First-principles data

crystal, space group, system, method, result, experimental value
NaCl-type neptunium nitride, -, -, HSEsol, largest atomic spin magnetic moment 2.854 μB, "ordered moment 1.4 μB (for Np, on a polycrystal)"
ZrICl, "C2/m, #12", -, MACE-MPA-0+D3(BJ) (machine-learned potential), formation enthalpy -1.51 eV per atom, -
CdC4N2H4Cl2, "C2/m, #12", -, r2SCAN+SOC, cell volume per atom 13.2 Å3/atom, "volume 12.78 Å³/atom (295 K, diffraction)"
Hf3ZrSSe7, "P3m1, #156", "Bi_Se center (site 7 of 7), 1 in 21", HSE06+D3(BJ), calculated gap between the highest occupied and lowest unoccupied levels 0.000 eV, -
BaCaZn, -, "slab cut parallel to the (110) plane, about 11 Å thick", optPBE-vdW, DOS within ~0.2 eV of EF 1.130 states/eV per atom, -
InAsS3, -, two-dimensional structure, GGA-PBEsol, IP 5.78 eV, -
MgYSc2Zn4, "R-3m, #166", "(10-10) facet, 6.8 Å film", r²SCAN, surface energy 1.37 J/m², -
Pt2PdSi4, "R-3m, #166", "N_i^× center, 28-atom cell, from the pure elements", r²SCAN, E_form 0.83 eV, -
Ba5Sr2, "R-3m, #166", "(11-20) facet, 10.2 Å film", r²SCAN, average nearest-neighbor distance ⟨dNN⟩ 4.227 Å; separation of the film's two opposite outermost atomic planes 6.997 Å; smallest interatomic separation 4.150 Å, -
Sc2ZrIr9, P4/mmm, "neutral N interstitial, 24-atom cell", N12, DOS within ~0.4 eV of EF 0.727 states/eV per atom, -
Co, P6/mmm, "(0001) surface, 10.4 Å film", PBEsol+DMFT, long-time d-shell moment in the paramagnet (maximum over sites) 1.511 μB; max. instantaneous d moment 1.851 μB; mass enhancement m*/m 2.697, -
ZrTiSb2, P21, "(100) surface, 11.0 Å film", r2SCAN+SOC, E_vac − EF 4.06 eV, -
K2Ag2TiSe4, "C222, #21", "Ti_Ag^× center (site 2 of 2), 36-atom cell", r²SCAN, calculated largest energy gap near the Fermi level 0.772 eV; calculated gap between the highest occupied and lowest unoccupied levels 0.562 eV, -
Zr2GaC, "R-3m, #166", -, DFT-LDA, DOS within ~0.4 eV of EF 0.399 states/eV per atom, -
ZnGa3Al12, "P4/mmm, #123", "Cd_Al center (site 3 of 5), 1 in 24", r2SCAN+SOC, substitutional energy 0.58 eV, -
AuSnBi, "R3, #146", -, GGA-PBEsol, cell volume per atom 26.3 Å3/atom, -